Calculations on Si5C3 (P3m1) with HSE03 yield a calculated electronic band gap of 0.00 eV.
Calculations on a (11-20)-oriented surface of hexagonal Nb4C2SiGe (P-6m2) (d_slab = 8.0 Å) with HSE06 yield a calculated electronic band gap of 0.00 eV.
Calculations on a (001) film of Sc5Si2Te2 (about 11 Å thick (on the ordered crystal's own axes), with Y for the outermost Sc) with HSE06 yield a calculated electronic band gap of 0.00 eV.
Calculations on a (100)-oriented surface of orthorhombic ZnNi2La2 (Immm) (d_slab = 4.3 Å) with HSE06 yield a calculated electronic band gap of 0.00 eV.
As measured, bulk Sr2GaNbO6 (I4/m) has a band gap of 3.8 eV (powder, diffuse reflectance). Calculations on the (100) surface of Sr2GaNbO6 (I4/m) (5.5 Å film) with HSE06 yield a calculated electronic band gap of 4.71 eV.
With TM, we obtain for a (010)-oriented surface of monoclinic SnRhY2 (P21/m) (d_slab = 3.9 Å) a calculated electronic band gap of 0.00 eV.
Calculations on a (110)-oriented surface of monoclinic Al4Cu2Co (C2/m) (d_slab = 7.9 Å) with rev-vdW-DF2 yield a calculated electronic band gap of 0.00 eV.
With HSE06, we obtain for a (110)-oriented surface of tetragonal Ir2Sc3Mg (P4/mmm) (d_slab = 4.4 Å) a calculated electronic band gap of 0.00 eV.
With HSE06, we obtain for monoclinic GaLa3Si (P21/m) a calculated electronic band gap of 0.00 eV.
Calculations on a (101)-oriented surface of tetragonal Co4YBaP4 (P4/mmm) (d_slab = 3.5 Å) with HISS yield a calculated electronic band gap of 0.00 eV.
With r2SCAN, we obtain for a (001)-oriented surface of B19 PtV (d_slab = 4.7 Å) a calculated electronic band gap of 0.00 eV.
With HSE12s, we obtain for orthorhombic Zn12Ru3Fe (Amm2) a calculated electronic band gap of 0.00 eV.
With optB88-vdW, we obtain for a (110)-cut slab of MoWGe4 (about 9 Å thick, with tantalum in place of the outermost molybdenum) a calculated electronic band gap of 0.00 eV.
With r2SCAN+D3(BJ), we obtain for Nb4Se7S (P3m1) a calculated electronic band gap of 0.00 eV.
Calculations on the (100) surface of ScGa (Cmcm) (4.0 Å film) with LDA yield a calculated electronic band gap of 0.00 eV.
When MnF2 (rutile, P42/mnm) is measured, the band gap is 9.0 eV. Calculations on cotunnite-type MnF2 with r2SCAN+rVV10 (remark: not the ground state) yield a calculated electronic band gap of 2.87 eV.
Calculations on cubic GaCuRhTa (F-43m) with HSE06 yield a calculated electronic band gap of 0.41 eV.
Calculations on a (110)-oriented surface of tetragonal W2NbGe2Si4 (I4mm) (d_slab = 4.6 Å) with HISS yield a calculated electronic band gap of 0.00 eV.
Calculations on cubic ScRbCs2F6 (Fm-3m) with HSE06 yield a calculated electronic band gap of 8.65 eV.
With HSE06, we obtain for a (10-11)-oriented surface of trigonal Al6Cu2Ru (P-3m1) (d_slab = 9.9 Å) a calculated electronic band gap of 0.00 eV.
In the lab, SnO (P4/nmm) shows an optical gap of 4.2 eV (nanostructure, 1 layer, electron energy-loss onset). With rVV10, we obtain for a 2D slab of orthorhombic SnO (Pca21) (2-layer) a calculated electronic band gap of 2.21 eV.
With MGGAC, we obtain for a (101) film of Mg5Y (about 13 Å thick ({301} on the underlying tetragonal axes)) a calculated electronic band gap of 0.00 eV.
With r2SCAN, we obtain for monoclinic Nb6CP2 (C2/m) a calculated electronic band gap of 0.00 eV.
With HSE06, we obtain for ScGaO3 (P63cm) a calculated electronic band gap of 4.98 eV.